Calculated properties

[r²SCAN+U] CrF2 (space group Pbcn): mean atomic volume = 12.8 A^3/atom; vs experimental value: CrF2 (P21/c): volume 12.96 Å³/atom (diffraction)
[DFT (r2SCAN)] CoBO₃ (space group Pbca): mean atomic volume = 7.7 A^3/atom
[rev-vdW-DF2] CdTaS₂ (space group P6₃/mmc): mean atomic volume = 20.6 A^3/atom
[DFT (r2SCAN)] Rb₃ReO₅ (space group P-1): mean atomic volume = 21.4 A^3/atom
[DFT (r2SCAN)] V2MoC3 (space group P63/mmc): mean atomic volume = 9.5 A^3/atom
[DFT (r2SCAN)] NbTc₄Si₃ (space group I4/mcm): mean atomic volume = 13.7 A^3/atom
[DFT (r2SCAN)] Sr₄La₅C₁₈ (space group P4/mmm): mean atomic volume = 17.7 A^3/atom
[r²SCAN+D4] AgSbTe₃ (space group R-3m): mean atomic volume = 28.4 A^3/atom
[DFT (r2SCAN)] Co₃AlO₆ (space group R3): mean atomic volume = 8.5 A^3/atom
[r²SCAN+rVV10] NiPSe (space group Pbcn): mean atomic volume = 17.1 A^3/atom
[DFT (r2SCAN)] In₂PS (space group P4/mmm): mean atomic volume = 21.2 A^3/atom
[r²SCAN+U] NaMnInF6 (space group P42nm): mean atomic volume = 13.8 A^3/atom